DFT results

According to r²SCAN, BaSrCu$_{2}$ [P6$_{3}$mc] has a magnetization M of 0.00 μB/atom.
At the PBEsol level, potassium dichloroargentate(I) [Pmn2$_{1}$] shows a volume of 25.1 Å3/atom.
According to r²SCAN, SrY$_{3}$Pt$_{2}$As$_{4}$ [R3m] has a volume of 23.4 Å3/atom.
At the r²SCAN level, alpha-hafnium nitride iodide shows a separation ΔE between the top valence band and the next lower band at the hole band edge of 0.25 eV, a minimum energy separation to the next conduction band for states near the CBM of 1.53 eV, a minimum splitting between the top two valence bands near the VBM of 0.20 eV, an abs(E$_{c}$↑ − E$_{c}$↓) of 0.00 eV, a magnitude of the exchange splitting of the valence band edge of 0.00 eV and a ⟨m$_{h}$*⟩ parallel to the layers (r²SCAN) of 0.32 mₑ.
At the r2SCAN+rVV10 level, YSc$_{2}$Se$_{3}$Cl$_{3}$ [P-1] shows a m*$_{DOS}$,e of 3.46 mₑ, a m*$_{e}$ along the lightest axis of 1.45 mₑ, a m*$_{e}$ along the heaviest axis of 2.69 mₑ, a vertical energy gap from the conduction band edge to the next band up of 0.03 eV, a m*$_{DOS}$,h of 1.49 mₑ and a smallest principal effective mass of holes of 0.32 mₑ.
At the Boltzmann equation in PET-MAD, on a structure that the potential relaxed and DFT didn't level, KNaBe$_{2}$P$_{2}$ [P-3m1] (temperature: 300) shows a relative weight of the Wigner coherence term in κ$_{lat}$ at room temperature (BTE with an ML interatomic potential) of 0.0 %, a relative weight of the four-phonon channel in the scattering of phonons that carry heat, from MLIP-based Boltzmann transport at room temperature of 16 % and a Λ at κ$_{cum}$/κ$_{L}$ = 0.5 (MLP-based phonon BTE, 300 K) of 21.4 nm.
At the PBEsol level, Heusler LiAg2In [Fm-3m] shows a phonon-limited resistivity along the most conductive direction at room temperature of 7.11 μΩ·cm, an electrical resistivity anisotropy ratio (max/min) of 1.00, a phonon contribution to the electrical resistivity at 77 K (Ziman formula) of 1.51 μΩ·cm, a phonon-limited TCR at room temperature of 0.35 % per K, an electron momentum relaxation time at room temperature (Drude model) of 10.1 fs and a ħω_p (PBEsol) of 8.26 eV.
According to r²SCAN, Ca$_{3}$Cd$_{2}$In [P4/mmm] has a volume of 28.0 Å3/atom.
According to r²SCAN, Ba2PdSiC6 [P-6m2] has a solar absorptivity of a planar surface of 44 %, a plasmonic FOM (−Re ε/Im ε) at 633 nm of 1.02, a reflectance at 633 nm of 55 %, a luminous transmittance in daylight (10 nm film) of 61 % and a ΔR between polarizations at 633 nm of 51 points.
According to r²SCAN, Li$_{2}$Al$_{5}$H [I4mm] has a magnetization M of 0.00 μB/atom.
According to r²SCAN, TiReTc [P-3m1] has a plasmonic FOM (−Re ε/Im ε) at 633 nm of 0.05, a reflectance at 633 nm of 63 %, a ΔR between polarizations at 633 nm of 6 points, an avg. imaginary dielectric constant from band-to-band transitions (800–2500 nm) of 63.4, an average C$_{abs}$/V of a small sphere in water (λ = 700–1350 nm) of 2.7 μm² per μm³ and an average C$_{abs}$/V of a small sphere in water (λ = 400–700 nm) of 8.9 μm² per μm³.
At the r²SCAN level, Li$_{4}$H$_{3}$F [P3m1] shows a ΔE$_{f}$ of -1.11 eV atom⁻¹.
According to r2SCAN+rVV10, CaBeI$_{4}$ [Cmcm] has a theoretical minimum direct energy gap of 3.07 eV.
At the vdW-DF3-opt2 level, ZrIBr [Pnma] shows a magnetization M of 0.00 μB/atom.
At the r2SCAN+rVV10 level, Pb$_{3}$As$_{2}$ [R-3m] shows a magnetization M of 0.00 μB/atom.
According to r²SCAN, LiAlSi [F-43m] has a ρ of 1.97 g/cm3, an energy relative to competing phases of 152 meV/atom and an E$_{coh}$ per atom of 3.38 eV atom⁻¹.
According to optB86b-vdW, lithium superoxide [I4/mmm] has a magnetization M of 0.00 μB/atom.
At the r²SCAN level, ScTaC$_{2}$ [R-3m] shows a resistivity ρ at 300 K of 18.1 μΩ·cm.
According to PBEsol's harmonic phonons, and in part a learned potential's expansion of a structure that it relaxed and DFT didn't, LiScSe2 [P3m1] has a band-gap ZPR of -94 meV, a band gap shift ΔE$_{g}$ at room temperature with respect to the static-lattice value of -45 meV and a bandgap temperature coefficient dE_g/dT at room temperature of 0.068 meV/K.
According to r²SCAN, Na$_{5}$Bi$_{2}$H [C2/m] has a ρ of 4.19 g/cm3, an energy relative to competing phases of 107 meV/atom and a D(E$_{F}$) of 0.00 per eV per atom.
Measurements on K2Na3InO4 (Pnnm) find a volume of 16.69 Å³/atom (diffraction). According to r²SCAN, K$_{2}$Na$_{3}$InO$_{4}$ [Pnnm] has a volume of 16.5 Å3/atom.
In the lab, CsSn2Cl5 (I4/mcm) shows a volume of 30.91 Å³/atom (diffraction). At the r2SCAN+rVV10 level, CsSn$_{2}$Cl$_{5}$ [Ima2] shows a volume of 30.2 Å3/atom.
According to r2SCAN+rVV10, In3I2Br [P-3m1] has a ΔE$_{f}$ of -0.53 eV atom⁻¹.
According to r2SCAN with spin-orbit coupling, Sr$_{2}$Mg$_{7}$As$_{6}$ [R-3] has a valley splitting at the valence band maximum (r2SCAN) of 0.000 meV.